First-principles data

[GGA-PBEsol] LuTaO4 [P-421m]: average volume per atom = 13 A^3/atom; vs expt.: LuTaO4 (P2/c): volume 11.92 Å³/atom (diffraction)
[MACE-MPA-0 (machine-learned potential)] monoclinic Ga2Al2PAs3 [Cm, monoclinic], -1% uniaxial strain along [100]: average volume per atom = 23 A^3/atom
[GGA-PBE] Co2Pt2PdNi [C2/m], at 3 GPa: net magnetization = 0.9 μ_B/atom
[PET-OMat-S (machine-learned potential)] trigonal Cd2ZnS2Se [P3m1, trigonal]: formation energy per atom = -0.6 eV/atom
[r²SCAN] RuNi [P4/mmm]: a = 2.577 Å, c = 3.638 Å, volumetric mass density = 10.98 g/cc, average nearest-neighbor distance = 2.575 Å, shortest Ni–X distance (X in the first shell) = 2.575 Å, longest Ni–neighbour distance in the first coordination sphere = 2.577 Å
[GGA-PBEsol] orthorhombic Li3PS4 (lithium thiophosphate) [Pmn2_1, orthorhombic]: conduction-band effective mass = 0.82 m₀
[GGA-PBE] PbSrHfSnO6 [Pmmm], at 12 GPa: orientationally averaged effective hole mass (harmonic average) = 0.597 m₀
[GGA-PBE] orthorhombic Ti2CdPb [Pmmm, orthorhombic]: softest optical mode frequency at q = 0 (negative if unstable) = 66.28 cm⁻¹
[GGA-PBEsol] orthorhombic GeSi2O6 [C222, orthorhombic]: average volume per atom = 15 A^3/atom
[DFT-LDA] trigonal ordered CuS0.5Se0.5 [P3m1, trigonal]: average volume per atom = 18 A^3/atom
[LAK] monoclinic TaNbCN [Pm, monoclinic], +1.5% uniaxial strain along [100]: density of states within about 0.2 eV of the Fermi energy = 0.474 states/eV per atom
[GGA-PBEsol] TiPBr, two-dimensional crystal, +1.5% uniaxial strain in its plane, at right angles to a shortest lattice vector: in-plane strain perpendicular to the loading direction = -0.201 %
[HSE03] wurtzite Si0.5Ge0.5: theoretical bandgap = 0.9 eV; vs expt.: Si0.5Ge0.5 (alloy, amorphous): optical gap 1.45 eV (film, hydrogenated a-Si,Ge:H, about 50 at.% Ge, glow discharge, Tauc plot)
[vdW-DF-C09] rhombohedral ScFeO3 [R3m, rhombohedral]: theoretical bandgap = 0.0 eV
[GGA-PBEsol] Ru3Al4 [Cm]: volumetric mass density = 6.708 g/cc, average nearest-neighbor distance = 2.505 Å, a = 9.059 Å, b lattice parameter = 2.874 Å, c = 7.834 Å, β (conventional cell) = 93.62 °
[GGA-PBEsol] hexagonal Ti3Pb [P6_3/mmc, hexagonal]: volumetric mass density = 8.111 g/cc, average nearest-neighbor distance = 2.880 Å, a = 5.911 Å, c = 4.747 Å, average distance from the Pb site to its 12 nearest neighbors = 2.957 Å
[PBE+U] ilmenite CoSnO3 [R-3]: largest single-site spin moment (m_max) = 2.730 Bohr magnetons
[GGA-PBEsol] rhombohedral ordered InP0.5Sb0.5 [R3m, rhombohedral], +1.6% biaxial strain in the (11-20) plane: density of states within about 0.2 eV of the Fermi energy = 0.059 states/eV per atom, E(ε) − E(0) = 4.549 meV per atom, average in-plane stress (tensile positive) = 1.514 GPa
[HSE06@PBE] rhombohedral CsKClI [R3m, rhombohedral], +2.25% shear strain between [1-100] and [0001]: theoretical smallest direct gap = 4.704 eV
[r²SCAN] trigonal Al3Te2S [P-3m1, trigonal] (remark: doubtful): density of states within about 0.2 eV of the Fermi energy = 0.445 states/eV per atom
[GGA-PBE] tetragonal Cs2AgYF6 [P4/mmm, tetragonal], P4/mmm order with 33% unlike pairs: theoretical bandgap = 1.0 eV
[GGA-PBE] tetragonal Sr2NbTiO6 [I4/m, tetragonal]: formation energy per atom = -3.0 eV/atom
[PET-OMat-S (machine-learned potential)] NbMoPt6 [P-6m2], +1% uniaxial strain along [0001]: average volume per atom = 16 A^3/atom
[r²SCAN+D3(BJ)] orthorhombic WMoP2I2 [Pmc2_1, orthorhombic], at 2 GPa: a = 3.406 Å, b lattice parameter = 12.31 Å, c = 6.141 Å, volumetric mass density = 7.684 g/cc, average nearest-neighbor distance = 2.518 Å, shortest W–X distance (X in the first shell) = 2.416 Å